Computed values

At the PBE level, Ti3Co3Ge2Si [P-6] shows a net spin moment of 0.06 μB per atom. At the LDA level, BN [Fmm2] shows a cell volume per atom of 8.7 Å³/atom. As measured, BN (F-43m) has a volume of 5.91 Å³/atom (diffraction). At the PET-OMAD-S (machine-learned potential) level, ordered PbSe0.25Te0.75 [C2/m] shows an E_form of -0.41 eV per atom. At the PBEsol level, Sr2ScTaO6 [P4/mmm] shows a cell volume per atom of 13.2 Å³/atom. According to GFN1-xTB (tight binding), W2Mo2S3Se5 [P3m1] ((0001) in-plane biaxial strain of -1%) has a theoretical electronic band gap of 1.03 eV. At the HSE06 level, cesium manganese triiodide [P63/mmc] shows a theoretical electronic band gap of 3.99 eV. According to rev-vdW-DF2, Ge2Sc2Te5 [P-3m1] has a hole effective mass m_h* harmonically averaged over directions of 0.636 m_e. At the PBE level, BaSrZr2Te6 [P-6m2] shows a ρ_calc of 5.677 g/cm^3, a mean nearest-neighbour distance of 3.096 Å, a lattice parameter a of 7.751 Å, a lattice parameter c of 6.595 Å and a mean distance d_avg of the 2 nearest atoms from the Te site of 2.901 Å.